DFT results

With PET-OMat-S (machine-learned potential), we obtain for CuGe₂MnSc (I4̄m2, No. 119) (using the YCuMnGe₂ cell parameters) (remark: without LO-TO splitting) a maximum zone-center phonon frequency (no LO-TO splitting) of 256 cm^-1.

With hybrid DFT (HSE06), we obtain for GeSbSc (P4/nmm, No. 129) (remark: without LO-TO splitting) a maximum zone-center phonon frequency (no LO-TO splitting) of 222 cm^-1.

Experimentally, unstrained S (Fddd) has a highest zone-centre phonon of 477 cm⁻¹ (the highest of the modes with A_g symmetry, below 20 K, by vibrational spectroscopy). Calculations on sulfur (P3₂21, No. 154) (+1.5% uniaxial deformation along [0001], cell otherwise fixed) with r2SCAN+D3(BJ) (remark: without LO-TO splitting) yield a maximum zone-center phonon frequency (no LO-TO splitting) of 503 cm^-1.

Calculations on Ge₇Si₄Sn (P1, No. 1) (+0.8% biaxial strain parallel to (001)) with MACE-MPA-0 (machine-learned potential) (remark: without LO-TO splitting) yield a maximum zone-center phonon frequency (no LO-TO splitting) of 389 cm^-1.

With DFT (r2SCAN), we obtain for RbBr3 (P-1) (on the lattice of KBr3) (remark: without LO-TO splitting) a maximum zone-center phonon frequency (no LO-TO splitting) of 165 cm^-1.

Calculations on In₂Rh₂Sn (P3̄m1, No. 164) (+3% biaxial strain parallel to (0001)) with DFT-PBEsol (remark: without LO-TO splitting) yield a maximum zone-center phonon frequency (no LO-TO splitting) of 209 cm^-1.

With PET-OMat-S (machine-learned potential), we obtain for CrN₃WZr (P3m1, No. 156) (remark: without LO-TO splitting) a maximum zone-center phonon frequency (no LO-TO splitting) of 620 cm^-1.

With DFT-PBEsol, we obtain for La3Ga2 (I4/mmm) (remark: without LO-TO splitting) a maximum zone-center phonon frequency (no LO-TO splitting) of 132 cm^-1.

Calculations on Se5S3 (P1) (at 6 GPa) with r2SCAN+D3(BJ) (remark: without LO-TO splitting) yield a maximum zone-center phonon frequency (no LO-TO splitting) of 422 cm^-1.

Calculations on Cu₂Ti₃Zn (P4/mmm, No. 123) with PET-OMat-S (machine-learned potential) (remark: without LO-TO splitting) yield a maximum zone-center phonon frequency (no LO-TO splitting) of 237 cm^-1.

With DFT (r2SCAN), we obtain for Hg₂Li₂PSb (R3m, No. 160) (remark: without LO-TO splitting) a maximum zone-center phonon frequency (no LO-TO splitting) of 294 cm^-1.

Calculations on O₆PbSc₂Ti (R3, No. 146) (+3.6% biaxial strain parallel to (0001)) with DFT (r2SCAN) (remark: without LO-TO splitting) yield a maximum zone-center phonon frequency (no LO-TO splitting) of 639 cm^-1.

Calculations on Al4P3As (Pmm2) with DFT (r2SCAN) (remark: without LO-TO splitting) yield a maximum zone-center phonon frequency (no LO-TO splitting) of 440 cm^-1.

As measured, Br (Cmce) has a highest zone-centre phonon of 301 cm⁻¹ (Raman spectroscopy). Calculations on Br (R-3m) with DFT (LDA) (remark: without LO-TO splitting) yield a maximum zone-center phonon frequency (no LO-TO splitting) of 258 cm^-1.

Calculations on AsBr₄Fr₂I (I4mm, No. 107) with DFT-PBEsol (remark: without LO-TO splitting) yield a maximum zone-center phonon frequency (no LO-TO splitting) of 226 cm^-1.

With DFT (r2SCAN), we obtain for AlGeO3 (P-31m) (remark: without LO-TO splitting) a maximum zone-center phonon frequency (no LO-TO splitting) of 822 cm^-1.

Calculations on BaMg₃S₄ (P6₃/mmc, No. 194) (using the BaMg₃Se₄ cell parameters) with DFT-PBEsol (remark: without LO-TO splitting) yield a maximum zone-center phonon frequency (no LO-TO splitting) of 312 cm^-1.

In experiments on Te (P3121), the highest zone-centre phonon is 141.1 cm⁻¹ (hexagonal (trigonal) tellurium, Raman). With PET-OMAD-S (machine-learned potential), we obtain for Te (P3121) (remark: without LO-TO splitting) a maximum zone-center phonon frequency (no LO-TO splitting) of 132 cm^-1.

Calculations on Pd₅Ta (Cmmm, No. 65) (+2.4% biaxial strain parallel to (010)) with DFT (r2SCAN) (remark: without LO-TO splitting) yield a maximum zone-center phonon frequency (no LO-TO splitting) of 206 cm^-1.

As measured, unstrained CN (Pbca) has a highest zone-centre phonon of 2340 cm⁻¹ (20 K, Raman spectroscopy). With PET-OMat-S (machine-learned potential), we obtain for CN (Pnnm) (-1.5% biaxial strain in the (010) plane) (remark: without LO-TO splitting) a maximum zone-center phonon frequency (no LO-TO splitting) of 1345 cm^-1.

With EAM (force field), we obtain for AgAl₃Ti₂ (Cmmm, No. 65) (+0.75% biaxial strain parallel to (010)) (remark: doubtful: it relaxed to a cell whose proportions differ from the given one's by over 8%; without LO-TO splitting) a maximum zone-center phonon frequency (no LO-TO splitting) of 272 cm^-1.

Calculations on C₂CsKPd (P3m1, No. 156) (using the RbKPdC₂ cell parameters) with MACE-MPA-0 (machine-learned potential) (remark: without LO-TO splitting) yield a maximum zone-center phonon frequency (no LO-TO splitting) of 1865 cm^-1.

With DFT-PBEsol, we obtain for CoSi2 (I4/mcm) (at 1.5 GPa) (remark: without LO-TO splitting) a maximum zone-center phonon frequency (no LO-TO splitting) of 441 cm^-1.

With hybrid DFT (HSE06), we obtain for MgCoGa (I4mm) (remark: doubtful; without LO-TO splitting) a maximum zone-center phonon frequency (no LO-TO splitting) of 278 cm^-1.